Benchmark for NaBa2Cu3O6 (Fmmm)

Volume. Calculations give 14.36 Å³/atom with r2SCAN meta-GGA. Measurements give 14.46 Å³/atom (diffraction).